Computed values

formula & symmetry & system & method & remark & volume [Å³/atom] & expt. \\
\hline
Al1 Ga2 P3 & I-4m2, no. 119 & - & GGA-PBEsol & - & 20.2 & - \\
Al2 B3 N5 & I-4m2, no. 119 & at 2 GPa & DFT-LDA & - & 7.3 & - \\
Ga2 K1 Rb1 Te4 & I422, no. 97 & - & SCAN+rVV10 & - & 32.7 & - \\
IrNiIn4 & P4/mmm & - & GGA-PBEsol & - & 20.2 & - \\
Nb3V2Cr & Cmmm & - & HSE06 hybrid DFT & - & 15.2 & - \\
Ge3 In2 O12 Rb2 Si1 & P1, no. 1 & - & SevenNet-0 (machine-learned potential) & - & 14.2 & - \\
ZrPt2SSe5 & P3m1 & +0.75% uniaxial strain along [0001] & rVV10 & - & 22.8 & - \\
Al3 As5 Ga1 In1 & R3m, no. 160 & - & GFN1-xTB (tight binding) & - & 23.0 & - \\
ordered MgS$_{0.25}$Te$_{0.75}$ & Cm, no. 8 & +1% (001) biaxial strain & DFT-LDA & - & 30.2 & - \\
ScIn2N3 & P3m1 & -2% biaxial strain in the (0001) plane & PET-MAD-S 1.6 (machine-learned potential) & - & 14.9 & - \\
Hf2 Sn1 & I4/mmm, no. 139 & - & r2SCAN meta-GGA & - & 21.6 & - \\
Bi2 Ti3 & R-3m, no. 166 & - & OFR2 & - & 20.9 & - \\
BSeCl & Amm2 & +1% uniaxial strain along [010] & DFT-LDA & - & 22.7 & - \\
tau-MnAl & P4/mmm & +1% uniaxial strain along [100] & r2SCAN meta-GGA & - & 13.5 & - \\
Hf2Mo2C3N & Pmmm & - & DFT-LDA & - & 10.9 & - \\
Ag2 Au1 F6 Na3 & C2/m, no. 12 & -1.6% (001) biaxial strain & rev-vdW-DF2 & - & 15.2 & - \\
Pb1 S3 Se1 Zr1 & Cmc2$_1$, no. 36 & - & rVV10 & - & 25.6 & - \\
As3 In5 N2 & Imm2, no. 44 & - & GGA-PBEsol & - & 22.2 & - \\
Ni2 Re1 Ti3 & P4/mmm, no. 123 & -3% strain applied along the [100] axis & GGA-PBEsol & - & 13.6 & - \\
Hf1 Re1 Se2 Te2 & P-6m2, no. 187 & - & r²SCAN+rVV10 & - & 25.3 & - \\
Sn3 Tl7 & C2/m, no. 12 & - & SevenNet-0 (machine-learned potential) & doubtful: it relaxed to a cell whose proportions differ from the given one's by over 8% & 30.8 & - \\
wurtz-stannite MgCu$_2$SiS$_4$ & - & +1% (001) biaxial strain & GGA-PBEsol & - & 18.5 & unstrained MgCu2SiS4 (Pmn21): volume 18.83 Å³/atom (293 K, diffraction) \\
Cu6Ga2N & Fm-3m & - & r2SCAN meta-GGA & - & 12.1 & - \\
Au1 Ca1 Si2 & P6$_3$/mmc, no. 194 & - & AM05 & - & 19.7 & - \\